DFT-PBEsol gives Ba2ZnCd in P4/mmm a basal-plane ρλ of 14.73 10⁻¹⁶ Ω m², a product of resistivity and electron mean free path along the c direction of 14.21 10⁻¹⁶ Ω m², a Poisson's ratio (Voigt–Reuss–Hill average) of 0.220, a polycrystalline longitudinal sound velocity of 2.898 km s⁻¹, a shear sound speed (polycrystalline) of 1.736 km s⁻¹ and a Debye temperature from elastic constants of 176.7 K.

DFT (LDA) gives NbMoN2 in Pmc21 a DOS within ~0.2 eV of E_F of 0.411 states/eV per atom.

ωB97X gives GaAsO4 in Cmmm (same cell size and shape as AlAsO4) a calculated bandgap energy of 8.81 eV.

mBJ gives MgZnO2 in Cmmm a calculated minimum direct energy gap of 3.969 eV. Experimentally, MgZnO2 (alloy, P63mc) has a band gap of 4.5 eV (film).

DFT (LDA) predicts that Li2LaYTe4 in P2/m has a calculated bandgap energy of 0.71 eV.

DFT-HSE06 predicts that beta-Nb2N has a calculated bandgap energy of 0.00 eV. In experiments on Nb2N (hexagonal, P63/mmc), the band gap is 0 eV (a metal, no gap).

DFT (LDA) gives Ga2AlNSb2 in I-4m2 a cell volume per atom of 19.4 Å³/atom.

r²SCAN+D3(BJ)-ATM predicts that Si2SSe3 in C2 has an electron effective mass m* of 0.48 m_0.

MS-B86bl gives SiSeSF5 in Cm a DOS within ~0.4 eV of E_F of 0.120 states/eV per atom.

r²SCAN+D3(BJ) gives LaHBrI in R3m (1.5 GPa) (remark: without LO-TO splitting) an ω_max(Γ) of 986 cm-1.

r²SCAN+rVV10 predicts that RbKCl2F2 in Cmcm has an electron effective mass m* of 1.64 m_0.

MEAM (force field) predicts that δ-Al3Ni2 (-1% uniaxial strain parallel to [11-20]) has a cell volume per atom of 13.9 Å³/atom.

DFT-PBEsol gives PbGeSnSSe2 in Amm2 a cell volume per atom of 24.7 Å³/atom.

DFT-r2SCAN gives CsNaMoCl6 in P312 ((0001)-plane biaxial strain: -1.2%) a net magnetization of 0.22 Bohr magnetons per atom.

DFT-HSE06 gives K6O2S in P-31m (1.5 GPa) a calculated bandgap energy of 2.07 eV.

DFT-r2SCAN gives Ti6Ru2Zn3Cd in I4mm a cell volume per atom of 15.5 Å³/atom.

DFT-HSE06 gives NaKInGaF6 in F-43m (applied [001]–[110] shear of +1.5%) (remark: without LO-TO splitting) an ω_max(Γ) of 530 cm-1.

vdW-DF2 gives RbCsMgBr4 in I4mm an electron effective mass m* of 0.34 m_0.

MACE-MPA-0 (machine-learned potential) predicts that Ti3Ru4Ta in Pmmm has a formation energy from the elements of -0.66 eV per atom.

r²SCAN+rVV10 predicts that Ti3Co2Ag3 in P-62m (on the lattice of Ti3Co2Cu3) has a DOS within ~0.2 eV of E_F of 0.562 states/eV per atom.

DFT-r2SCAN predicts that Pd4Au in C2/m (remark: without LO-TO splitting) has an ω_max(Γ) of 211 cm-1.

optB88-vdW predicts that ZrHf2S2Se4 in P-3m1 (remark: doubtful: the gap is so narrow that the bands may be inverted) has an electron effective mass m* of 0.46 m_0.

DFT (LDA) gives CaSrF2 in R-3m a compression modulus of 55 GPa.

MACE-MPA-0 (machine-learned potential) predicts that Zr2PdCu3Al2 in P3m1 has a compression modulus of 130 GPa.